{"compound": "LiPbCu2Cl6", "space_group": "#5", "method": "r²SCAN+U+rVV10", "average Bader charge of Li [e]": 0.90, "average Bader charge of Pb [e]": 1.36, "average Bader charge of Cu [e]": 0.84, "average Bader charge of Cl [e]": -0.66}
{"compound": "Nb2RhIrGe2", "space_group": "#6", "method": "r²SCAN", "bulk elastic modulus [GPa]": 197}
{"compound": "Ba3Pd2Bi3", "space_group": "#63", "method": "r²SCAN+rVV10", "C_abs/V of a small sphere in water (400–700 nm) [μm²/μm³]": 14, "C_abs/V of a small sphere in water (700–1350 nm) [μm²/μm³]": 7.1}
{"compound": "SrNi2Sn", "space_group": "P63/mmc", "method": "r²SCAN", "density of states at the Fermi level with spin-orbit coupling [per eV per atom]": 0.58}
{"compound": "La2Co2SiC", "space_group": "#71", "method": "r²SCAN", "bulk elastic modulus [GPa]": 99}
{"compound": "Cs3Ho2TmTe6", "space_group": "#12", "method": "r²SCAN+rVV10 shifted to the HSE06 gap", "remark": "4f levels left out", "theoretical offset of the absorption onset above the band gap [eV]": 0.96, "direct absorption onset at α = 10 μm⁻¹ [eV]": 2.95, "direct absorption coefficient at 589 nm [per μm]": 0.00, "maximum theoretical PV efficiency for a 0.5-micrometer-thick absorber (direct absorption only) [%]": 4.0}
{"compound": "La4Al", "space_group": "#12", "method": "r²SCAN", "Drude plasma frequency [eV]": 2.32, "root mean square (RMS) electron velocity on the Fermi surface [×10⁵ m/s]": 2.85, "product of electrical resistivity ρ and carrier mean free path λ [×10⁻¹⁶ Ω m²]": 28.1, "lowest plasma frequency ω_p [eV]": 2.03, "plasma frequency along the direction where it is highest [eV]": 2.69, "electrical resistivity times electron mean free path (ρ·λ) for transport along the best axis [×10⁻¹⁶ Ω m²]": 22.3}
{"compound": "Pd14SnTe", "space_group": "#123", "method": "r²SCAN", "perceptual lightness L*": 82, "a*": 1, "color parameter b*": 2, "C* value in CIELAB color space": 2}
{"compound": "Y2ScInS6", "space_group": "#146", "method": "r²SCAN", "elastic constant C15 [GPa]": 3.3}
{"compound": "Pb5Zr4TiO15", "space_group": "Cm", "method": "r²SCAN", "ΔE(VB1–VB2) [eV]": 0.12}
{"compound": "CaNb10O18", "space_group": "#7", "method": "r²SCAN", "formation enthalpy [eV per atom]": -2.8}
{"compound": "Ti2Pd3Cu", "space_group": "#99", "method": "r²SCAN", "average Bader charge of Ti [e]": 1.53, "average Bader charge of Pd [e]": -0.89, "average Bader charge of Cu [e]": -0.37}
{"compound": "Rh2Pt6Sn", "space_group": "#136", "method": "r²SCAN", "⟨V_Bader⟩(Rh) [Å3]": 14.1, "⟨V_Bader⟩(Pt) [Å3]": 16.1, "⟨V_Bader⟩(Sn) [Å3]": 12.9}
{"compound": "K2CePuO6", "space_group": "#225", "method": "r²SCAN", "ΔE to next VB (same spin) [eV]": 0.89}
{"compound": "Cs2Cu2P6O18·8H2O", "space_group": "#2", "method": "r²SCAN", "E above hull [meV atom⁻¹]": 28, "cohesive energy of the solid [eV per atom]": 4.35, "ρ [g/cm³]": 2.81}
{"compound": "BaIr2GaGe", "space_group": "#129", "method": "r²SCAN", "perceptual lightness L*": 76, "a*": 4, "color parameter b*": -2, "C* value in CIELAB color space": 5}
{"compound": "Ge(N2H6)F6·H2O", "space_group": "#62", "method": "r²SCAN+rVV10", "CBM effective mass [mₑ]": 0.78}
{"compound": "BaGdAgSeS2", "space_group": "#63", "method": "r²SCAN+rVV10", "V_zz(Ag) [×10²¹ V/m²]": 3.91, "quadrupole asymmetry parameter for silver": 0.85, "V_zz(Ba) [×10²¹ V/m²]": 1.78, "quadrupole asymmetry parameter for barium": 0.49, "unsigned quadrupole coupling constant (QCC) of Ba [MHz]": 10.2, "max. NQR freq. (Ba) [MHz]": 5.28}
{"compound": "Ag15InGa4", "space_group": "P4/mmm", "method": "r²SCAN", "per-atom electron population of the occupied Ga(4s) states": 1.5, "occupied Ga 4s band centre relative to E_F [eV]": -6.36, "per-atom electron population of the occupied Ga(4p) states": 2.5, "occupied Ga 4p band centre relative to E_F [eV]": -3.35}
{"compound": "V2MoCr8", "space_group": "#12", "method": "r²SCAN", "bulk elastic modulus [GPa]": 119}
{"compound": "Na2CuAlP2", "space_group": "#72", "method": "r²SCAN", "conduction-band effective mass along c [mₑ]": 0.61, "electron effective mass along a [mₑ]": 0.68, "conduction-band effective mass along b [mₑ]": 0.82}
{"compound": "BiCrSbO6", "space_group": "#102", "method": "r²SCAN+U", "formation enthalpy [eV per atom]": -1.6}
{"compound": "CsPuF5", "space_group": "#15", "method": "r²SCAN+U", "Pu–F nearest-neighbor distance [Å]": 2.10, "Cs–F nearest-neighbor distance [Å]": 2.95}
{"compound": "pyrochlore yttrium dititanate", "method": "r²SCAN", "pressure derivative of the band gap [meV/GPa]": 13.1, "theoretical band gap volume deformation potential [eV]": -2.67, "theoretical change in the smallest direct energy gap per unit volumetric strain [eV]": -2.07, "inverse volume compressibility [GPa]": 204, "observed": "bulk modulus 170.7 GPa (single crystal, resonant ultrasound spectroscopy)"}
{"compound": "Fe4RuAl5", "space_group": "#123", "method": "r²SCAN", "Drude plasma frequency [eV]": 2.84, "root mean square (RMS) electron velocity on the Fermi surface [×10⁵ m/s]": 3.38, "product of electrical resistivity ρ and carrier mean free path λ [×10⁻¹⁶ Ω m²]": 22.0, "lowest plasma frequency ω_p [eV]": 2.77, "plasma frequency along the direction where it is highest [eV]": 2.88, "electrical resistivity times electron mean free path (ρ·λ) for transport along the best axis [×10⁻¹⁶ Ω m²]": 20.3}
{"compound": "C26H20N6", "space_group": "#2", "method": "r²SCAN with spin–orbit coupling", "spin-splitting energy ΔE (VB) [meV]": 0.00, "VB spin-splitting coefficient α [eV Å]": 0.00, "energy separation of the spin-split conduction bands [meV]": 0.00, "spin-splitting strength α in the conduction band [eV Å]": 0.00}
{"compound": "NbNi14Si", "space_group": "#123", "method": "r²SCAN", "orbital-resolved DOS at E_F for Nb 4d (eV⁻¹ per Nb atom)": 0.38, "orbital-resolved DOS at E_F for Ni 3d (eV⁻¹ per Ni atom)": 1.14, "orbital-resolved DOS at E_F for Si 3p (eV⁻¹ per Si atom)": 0.19}
{"compound": "AsP3", "space_group": "#8", "method": "r²SCAN+rVV10", "formation enthalpy [eV per atom]": 0.1}
{"compound": "V2O3F", "space_group": "#5", "method": "r²SCAN+U", "volume per atom [A^3/atom]": 10}
{"compound": "Y2V3Ge4", "space_group": "#14", "method": "r²SCAN", "average Bader charge of Y [e]": 1.57, "average Bader charge of V [e]": 0.85, "average Bader charge of Ge [e]": -1.42}
{"compound": "AgAu2Te4", "space_group": "I41/a", "method": "r²SCAN+rVV10", "per-atom electron population of the occupied Ag(4d) states": 9.8, "occupied Ag 4d band centre relative to E_F [eV]": -4.52, "per-atom electron population of the occupied Au(5d) states": 9.5, "occupied Au 5d band centre relative to E_F [eV]": -4.96, "per-atom electron population of the occupied Te(5s) states": 1.9, "occupied Te 5s band centre relative to E_F [eV]": -11.54}
{"compound": "IrPd2Ga2", "space_group": "#65", "method": "r²SCAN", "interband ε_2 at 3 eV": 12, "interband ε_2 at 5 eV": 8.1}